Simulation summary

Crystal	Symmetry	Case	Method	Remark	Computed electronic band gap [eV]	measured
ordered Hg₀.₅Zn₀.₅Se	No. 8	-	DFT-r2SCAN	-	0.36	-
Ba2Ca2Ag4Te3SF4	I4mm	-	DD-r2SCANH	-	2.39	-
Cu₃Y₃CdMg₂	No. 38	-	DFT (LDA)	-	0.00	-
ZnCdMgS₃	No. 44	-	DFT-r2SCAN	-	2.49	-
PbSi8C	Cm	-	WC	-	0.00	-
Nb₆CN₂	-	(10-10) slab, roughly 9 angstroms thick, using the ordered phase's crystallographic axes, outermost niobium atoms replaced by titanium	DFT-r2SCAN	-	0.00	-
Rh3Pt	I4/mmm	(100) surface, 7.6 Å film	r2SCAN+D3(BJ)-ATM	-	0.00	-
SnZr₂	No. 129	-	WC	-	0.00	-
Ni₂Ti₄P₃	No. 38	(0 1 0) face, 5.4 Å thin film	DFT-HSE06	-	0.00	-
FeNi₃	No. 194	-	optB86b-vdW+SOC	-	0.00	-
L21 GaCu₂Sc	-	(1 1 0) face, 8.6 Å thin film	HISS	-	0.00	-
Au₄K₂AsPSe₈	No. 16	-	DFT-r2SCAN	-	0.83	-
anti-ThCr2Si2-type BiGd₂O₂	-	(1 0 0) face, 5.8 Å thin film	DFT-HSE06	-	0.00	-
Ca₃PBr₂Cl	No. 123	-	vdW-DF2	-	1.72	-
Bi₂Zn₂Ba	No. 139	(1 0 0) face, 5.0 Å thin film	DFT-HSE06	-	0.00	-
AlScGa₂In₄O₁₂	No. 1	-	DFT-HSE06	-	3.25	-
Ti₂CSb	No. 194	(10-10) face, 13.9 Å thin film	DFT-HSE06	-	0.00	-
Cu₂Ge₃O₈	No. 12	-	DFT-HSE06	not the ground state	3.54	-
Cu₂PdPt	-	(110) slab, ca. 8 Å thick, outermost copper exchanged for silver	HSEsol	-	0.00	-
α-Sr2CrO4	I4/mmm	(001) surface, 6.3 Å film	DFT (LDA)	-	0.00	Sr2CrO4 (I4/mmm): band gap = 0.3 eV (film, in-plane optical conductivity)
MoReS3Se	Cm	sheet, 2 layers	HSE06+D3(BJ)	-	0.00	-
CoLaBC	No. 129	(0 0 1) face, 7.7 Å thin film	HISS	-	0.00	-
IrPt4Pd3	I4/mmm	-	r2SCAN+SOC	-	0.00	-
SnPo	No. 216	(1 1 0) face, 5.1 Å thin film	HSE12	-	1.56	-
IrRu₅MoW	No. 38	-	DFT-PBEsol	-	0.00	-
AlLuH₅F	No. 107	-	DFT-r2SCAN	-	3.06	-
MoMnGaC	P-3m1	-	HSE12	-	0.00	-
Ag₂Pd₃Pt	-	(001) slab, roughly 8 angstroms thick, using the ordered phase's crystallographic axes, outermost silver atoms replaced by gold	DFT-PBEsol	-	0.00	-
SnS	P4/nmm	(001) surface, 17.2 Å film	HISS+SOC	-	1.37	bulk SnS (orthorhombic, Pnma): band gap = 1.08 eV (single crystal, 300 K, indirect, optical absorption)
Ir₃Co₃Cr₂	No. 69	-	PBEsol+SOC	doubtful	0.00	-
Ca₆S₂OCl₆	No. 162	-	HISS	-	5.73	-
Co₂Ca₂BC	No. 74	-	DFT-r2SCAN	-	0.00	-